Simulation summary

With PBEsol, we obtain for Sn4S3Se (No. 47) a volume of 24.2 Å³/atom.

Calculations on In4Cu2SbPTe4 (No. 21) with HSE06 yield a theoretical smallest direct gap of 0.721 eV and a hole mass (harmonic mean over directions) of 0.150 m_e.

In experiments on CdZn4S5 (alloy, F-43m), the band gap is 3.25 eV (film, 190 nm, optical absorption). With HSE06, we obtain for CdZn4S5 (R3m) (on the lattice of CdZn4Se5) a theoretical band gap of 2.25 eV.

Experiment gives unstrained ZnSe (F-43m) a band gap of 2.58 eV (298 K, direct). With HSE06, we obtain for zinc-blende ZnSe (F-43m) (+1% biaxial strain in the (110) plane) a theoretical band gap of 2.31 eV.